Computed values

Crystal; Symmetry; System; Theory; Remark; Result; measured
LiBa2AgP2; P-6m2; -; AM05; -; "calculated widest gap near the Fermi level 0.558 eV; calculated gap between filled and empty levels 0.558 eV"; -
Cd2SnSe4; I-42m; point defect Sb_Se, on 1 of 20 sublattice sites; GW (G₀W₀@r²SCAN); -; "calculated widest gap near the Fermi level 1.143 eV; calculated gap between filled and empty levels 1.143 eV"; -
Rb2NiF5; P4/mmm; point defect Cs_Rb, on 1 of 8 sublattice sites; HSE06; -; "calculated widest gap near the Fermi level 2.879 eV; calculated gap between filled and empty levels 2.879 eV; net spin moment of the cell 4 μB; largest spin moment on one atom 0.914 μB"; -
ordered ZnS0.5Te0.5; Cm; point defect Se_Te (site 2 of 3), on 1 of 9 sublattice sites; r²SCANh; -; "calculated widest gap near the Fermi level 1.388 eV; calculated gap between filled and empty levels 1.388 eV"; undoped ZnS0.5Te0.5 (alloy): band gap = 2.36 eV
chalcopyrite copper indium ditelluride; -; point defect As_In, on 1 of 8 sublattice sites; GW (G₀W₀@r²SCAN); doubtful: the step to a band edge, which was taken from another method's bands, may not hold here; "calculated widest gap near the Fermi level 0.572 eV; calculated gap between filled and empty levels 0.572 eV"; undoped CuInTe2 (chalcopyrite, I-42d): band gap = 0.95 eV (298 K)
beta-NaFeO2-type magnesium silicon nitride; -; point defect Te_Si, on 1 of 8 sublattice sites; SCAN; -; "calculated widest gap near the Fermi level 2.112 eV; calculated gap between filled and empty levels 2.112 eV"; undoped MgSiN2 (wurtzite-type superstructure, orthorhombic, Pna21): band gap = 5.6 eV (powder, X-ray absorption and emission spectroscopy)
CaMnOS; Cmc21; -; HSE06; not the ground state; "calculated widest gap near the Fermi level 2.846 eV; calculated gap between filled and empty levels 2.846 eV; largest spin moment on one atom 4.153 μB"; -
Sc2I3; C2/m; Ti substituting for Sc (4-fold site), 12.5% Ti; rVV10; -; "calculated widest gap near the Fermi level 0.238 eV; calculated gap between filled and empty levels 0.238 eV"; -
Hg3Zn12S3As2Se10; Cm; middle pair; HSE06; doubtful: the moment doesn't fit the electron count, so bands are partly filled on this k-mesh; "calculated widest gap near the Fermi level 1.130 eV; calculated gap between filled and empty levels 0.000 eV; net spin moment of the cell 1 μB; largest spin moment on one atom 0.169 μB"; -
AgAlSSe; I212121; -; HSE06; -; "calculated widest gap near the Fermi level 2.670 eV; calculated gap between filled and empty levels 2.670 eV"; -
Chevrel phase CeMo6Se8; -; -; MS1; -; "calculated widest gap near the Fermi level 0.267 eV; calculated gap between filled and empty levels 0.267 eV"; -
K2ZnBr4 (dipotassium tetrabromozincate); P21/m; point defect V_K^0 (site 2 of 2), simulation box of 28 atoms; r²SCAN; -; "calculated widest gap near the Fermi level 4.511 eV; calculated gap between filled and empty levels 0.000 eV"; -
MgBi2O4; C2/m; -; r²SCAN+rVV10; -; "calculated widest gap near the Fermi level 2.477 eV; calculated gap between filled and empty levels 2.477 eV"; -
MgCd2Zn2O5; Cm; point defect Mg_i^0, simulation box of 30 atoms; B3PW91; -; "calculated widest gap near the Fermi level 1.669 eV; calculated gap between filled and empty levels 1.669 eV"; -
spinel nickel orthogermanate; -; point defect Pb_Ge, on 1 of 4 sublattice sites; HSE06; -; "calculated widest gap near the Fermi level 2.220 eV; calculated gap between filled and empty levels 2.220 eV; net spin moment of the cell 16 μB; largest spin moment on one atom 1.732 μB"; -
LiBr; F-43m; -; evGW0@r²SCAN; -; "calculated widest gap near the Fermi level 7.774 eV; calculated gap between filled and empty levels 7.774 eV"; LiBr (Fm-3m): band gap = 7.9 eV
Cd3Zn4Te7; R3m; point defect In_Cd (site 2 of 3), on 1 of 9 sublattice sites; r²SCAN+D3(BJ); -; "calculated widest gap near the Fermi level 1.043 eV; calculated gap between filled and empty levels 0.000 eV"; -
Sc2InAl3N6; P-3m1; point defect Si_Al (site 2 of 2), on 1 of 12 sublattice sites; HSE06; -; "calculated widest gap near the Fermi level 2.161 eV; calculated gap between filled and empty levels 0.000 eV"; -
HgZnTe2; Pmn21; Sb substituting for Te (next to 3 Hg and 1 Zn), 1 in 16; HSE06; -; "calculated widest gap near the Fermi level 0.735 eV; calculated gap between filled and empty levels 0.000 eV"; -
Li2YScSe4; P2/m; point defect Pb_Sc, on 1 of 4 sublattice sites; r²SCAN+rVV10; -; "calculated widest gap near the Fermi level 1.338 eV; calculated gap between filled and empty levels 0.000 eV"; -
CsH (caesium hydride); P-6m2; point defect Rb_Cs, on 1 of 18 sublattice sites; DSH; -; "calculated widest gap near the Fermi level 5.067 eV; calculated gap between filled and empty levels 5.067 eV"; CsH (Fm-3m): band gap = 4.4 eV (at zero pressure)
YSc2Al3N6; P-3m1; point defect Cd_Sc, on 1 of 8 sublattice sites; HSE06; doubtful: the moment doesn't fit the electron count, so bands are partly filled on this k-mesh; "calculated widest gap near the Fermi level 1.058 eV; calculated gap between filled and empty levels 0.000 eV; net spin moment of the cell 0.500 μB; largest spin moment on one atom 0.080 μB"; -
ordered Cd0.5Hg0.5Te; I-42d; point defect Pb_Cd, on 1 of 8 sublattice sites; HSE06; doubtful: the step to a band edge, which was taken from another method's bands, may not hold here; "calculated widest gap near the Fermi level 0.503 eV; calculated gap between filled and empty levels 0.503 eV"; -
MgY2GeO6; R-3; point defect Ge_Mg^0, simulation box of 40 atoms; LDA; -; "calculated widest gap near the Fermi level 2.569 eV; calculated gap between filled and empty levels 2.569 eV"; -
SrCrO4 (strontium chromate(VI)); I41/a; point defect W_Cr, on 1 of 4 sublattice sites; vdW-DF2; -; "calculated widest gap near the Fermi level 2.630 eV; calculated gap between filled and empty levels 2.630 eV"; undoped SrCrO4 (P21/c): band gap = 2.44 eV (powder, UV-visible diffuse reflectance)
UPb2TeO8; P21/c; neutral O vacancy (site 4 of 4), 24-atom cell; DSH; -; "calculated widest gap near the Fermi level 4.322 eV; calculated gap between filled and empty levels 4.322 eV"; -
Zn4S3Te; R3m; neutral Zn interstitial, 48-atom cell; PBE0; -; "calculated widest gap near the Fermi level 1.688 eV; calculated gap between filled and empty levels 1.688 eV"; -
zinc-blende InP; F-43m; Re substituting for In, 1 in 16; revTPSS; doubtful; calculated widest gap near the Fermi level 0.518 eV; undoped InP (zincblende, F-43m): band gap = 1.29 eV (300 K)
Ga6P4AsSb; Pm; -; vdW-DF-C09; -; "calculated widest gap near the Fermi level 0.394 eV; calculated gap between filled and empty levels 0.394 eV"; -
BiAlF6; R-3; point defect Ge_Bi, on 1 of 4 sublattice sites; HSE06; -; "calculated widest gap near the Fermi level 2.960 eV; calculated gap between filled and empty levels 1.849 eV; net spin moment of the cell 1 μB; largest spin moment on one atom 0.357 μB"; -
LaInOSe2; Aem2; point defect V_Se^0 (next to 1 In), simulation box of 30 atoms; PBEsol; -; "calculated widest gap near the Fermi level 0.854 eV; calculated gap between filled and empty levels 0.854 eV"; -
CaVO2; C2/m; point defect Nb_V, on 1 of 8 sublattice sites; HSE06; doubtful: a hybrid seldom loses a moment, so this one has probably kept a false state from its start; "calculated widest gap near the Fermi level 1.281 eV; calculated gap between filled and empty levels 1.281 eV; net spin moment of the cell 0.000 μB; largest spin moment on one atom 2.549 μB"; -